Task: estimate the LDA result for cubic MnSi2 (space group Fm-3m) (remark: doubtful).
Answer: atomic volume 12.9 Å³/atom

Task: estimate the SevenNet-l3i5 (machine-learned potential) result for monoclinic Sn4CuPd2Ni (space group C2/m).
Answer: atomic volume 19.4 Å³/atom

Task: estimate the r²SCAN result for orthorhombic CuCd5 (space group Cmmm) (external pressure of 8 GPa).
Answer: atomic volume 17.8 Å³/atom

Task: estimate the GGA-PBEsol result for rhombohedral Ge5SSe2Te2 (space group R-3m) (external pressure of 3 GPa).
Answer: atomic volume 21.6 Å³/atom

Q: What does HISS give for trigonal Ga3Au4Sb3 (space group P3m1)?
A: The atomic volume is 21.9 Å³/atom.

Task: estimate the GGA-PBEsol result for monoclinic CrZn2O4 (space group C2/c).
Answer: atomic volume 14.0 Å³/atom

In the lab, Mg3BN3 (P63/mmc) shows a volume of 12.46 Å³/atom (diffraction).
Task: estimate the WC result for tetragonal Mg3BN3 (space group P4/mmm).
Answer: atomic volume 10.9 Å³/atom

Measurements on TiS (P63/mmc) at ambient pressure find a volume of 15.18 Å³/atom (diffraction).
Q: What does PET-OMAD-S (machine-learned potential) give for hexagonal TiS (space group P63/mmc) (external pressure of 3 GPa)?
A: The atomic volume is 14.0 Å³/atom.